DFT results

NiSbSe (space group P213) by phonons alone in r²SCAN, at 300 K => mean free path of conduction electrons at 300 K with the r2SCAN meta-GGA 9.8 nm
Mg3 Se1 Te2 (space group No. 9) by r²SCAN+rVV10 => maximum directional lattice thermal conductivity at 300 K from the Boltzmann transport equation with r2SCAN 9.07 W/(m·K)
ordered HgSn0.5Si0.5P2 (space group No. 82) by r²SCANh => clamped-ion dielectric permittivity ε(∞) 11.84, lowest optical phonon frequency ω_opt(Γ) 41 1/cm, maximum phonon frequency ω_max at Γ (with NAC) 474 1/cm
sodium zinc orthosilicate (Na2ZnSiO4) (space group No. 7) by r²SCANh => computed direct gap Eg^dir 5.00 eV, ρ 3.40 g/cm³, energy above the lowest-energy combination of other phases -21 meV/atom; vs expt.: density 3.4 g/cm³ (single crystal)
B2 Ti1 W1 (space group No. 38) by phonons alone in r²SCAN, at 300 K => mean free path of conduction electrons at 300 K with the r2SCAN meta-GGA 18.1 nm
Ho2 O2 Sb1 (space group No. 139) by r²SCAN => formation energy from the elements -3.03 eV/atom
Sc2 Si3 (space group No. 43) by G0W0 from r²SCAN => excited-electron lifetime at 2 eV from one-shot GW 8.5 fs, G₀W₀ IMFP for 2 eV electrons 2.5 nm, G₀W₀ IMFP for 5 eV electrons 0.35 nm, quasihole lifetime at 2 eV from one-shot GW 7.7 fs, inelastic mean free path (IMFP) of 2 eV holes from G₀W₀ 2.6 nm
Bi2 Ge2 Zr5 (space group No. 64) by r²SCAN+rVV10, from the Fermi surface => mean intraband plasma frequency 1.93 eV
Na2HfWO6 (space group R-3), (01-12) surface by r²SCAN => γ_surf 1.18 J/m2
monocalcium aluminate (CaAl2O4) (space group No. 11) by r²SCANh => low-frequency dielectric constant 9.6
Mo1 W6 (space group No. 148) by Eliashberg theory (on r²SCAN's linear response, with PBEsol's spin-orbit correction) => Sommerfeld coefficient γ (r2SCAN, SOC-corrected where applicable) 7.43 mJ/(mol K²), anisotropic Eliashberg Tc with the r2SCAN functional (incl. SOC correction, if any) 0.0 K, EPC constant λ 0.24, superconducting transition temperature from isotropic Eliashberg theory 0.0 K, λ × mean-squared phonon energy from r2SCAN (SOC correction included, if any) 111 meV², r2SCAN logarithmically averaged phonon energy ħω_log, with the spin-orbit coupling correction if any 20.0 meV
RbLi2BO3 (space group Pnma) by r²SCAN => r2SCAN electronic dielectric constant 2.54
Cd4 O1 S3 (space group No. 31), (210) facet by r²SCAN => γ_surf 0.48 J/m2
LaMn6Ge6 (space group Cmmm) by r²SCAN => atomic volume 16.6 A^3/atom
Ba1 O5 Pd1 Y2 (space group No. 127) by HSE06 => computed energy gap 3.91 eV
I1 La1 Rh1 (space group No. 164), temperature: 30 by Boltzmann equation in r²SCAN+rVV10 => mean relative spectral width of the phonon modes at 30 K from Boltzmann transport theory at the r²SCAN level 0.07 %, off-diagonal share of the lattice thermal conductivity at 30 K from r2SCAN Boltzmann transport 0.05 %
Cu1 Te3 Tl1 Zr1 (space group No. 63) by HSE06 => computed direct gap Eg^dir 0.37 eV, ρ 7.13 g/cm³, energy above the lowest-energy combination of other phases -8 meV/atom
Ag2 Cd1 Ge1 S4 (space group No. 82), (110) facet by r²SCAN+rVV10 => γ_surf 0.63 J/m2
Ga1 Rh1 Ta1 (space group No. 189) by r²SCAN+rVV10 => computed energy gap 0.00 eV
RbBiS2 (space group R-3m) by r²SCAN+rVV10 => maximum directional lattice thermal conductivity at 300 K from the Boltzmann transport equation with r2SCAN 1.81 W/(m·K)
Ag2 Cd1 Ge1 Se4 (space group No. 7) by r²SCAN+rVV10 => net spin moment 0.00 μB/atom
C1 Ga1 Zr3 (space group No. 63), (150) facet by r²SCAN => WF 3.50 eV
O4 Rb3 Ta1 (space group No. 62) by HSE06 => net spin moment 0.00 μB/atom
N3 Y2 Zr1 (space group No. 164) by PBEsol => net spin moment 0.00 μB/atom
LaN (space group R3m) by r²SCAN => formation energy from the elements -1.53 eV/atom; vs expt.: LaN (Fm-3m): formation enthalpy -299.4 kJ/mol (298 K)
Ba1 In2 P2 (space group No. 194) by HSE06 => computed direct gap Eg^dir 0.79 eV
Ge4 Mn4 Zr3 (space group No. 71) by r²SCAN => average interband ε2 from 800 to 2500 nm 33.3, ⟨σ_abs⟩/V over the 700–1350 nm band for a small sphere in H₂O 5.0 μm² per μm³, ⟨σ_abs⟩/V over the 400–700 nm band for a small sphere in H₂O 13.3 μm² per μm³
B1 Cu3 Se4 (space group No. 121) by r²SCAN => ρ 5.79 g/cm³, energy above the lowest-energy combination of other phases -12 meV/atom, cohesive energy Ec 3.72 eV/atom, density of states at the Fermi level 0.58 per eV per atom
BiSc3Te2 (space group Immm) by r²SCAN+D4, from the optical spectrum => Drude plasma energy ħω_p 4.19 eV
CdSiP2 (space group I-42d), temperature: 300, grain: 20 by PBEsol => κL along the c axis at 300 K from the phonon BTE with PBEsol 11.15 W/(m·K); vs expt.: thermal conductivity 13.6 W/(m K) (295 K)
Ca3 Ge1 N3 (space group No. 148), temperature: 300 by PBEsol => κL along the c axis at 300 K from the phonon BTE with PBEsol 5.81 W/(m·K)
Mo1 O6 Si2 (space group No. 15) by Boltzmann equation in r²SCAN+U => coherence fraction κC/κL at 300 K (r2SCAN+U, BTE) 9.35 %, mean relative phonon linewidth at 300 K (BTE, r2SCAN+U) 2.02 %